Benchmark for CuSeO3 (P-1)

Volume: expt.: 13.20 Å³/atom (diffraction) | calculated: r2SCAN 13.54 Å³/atom; r²SCAN+U 13.55 Å³/atom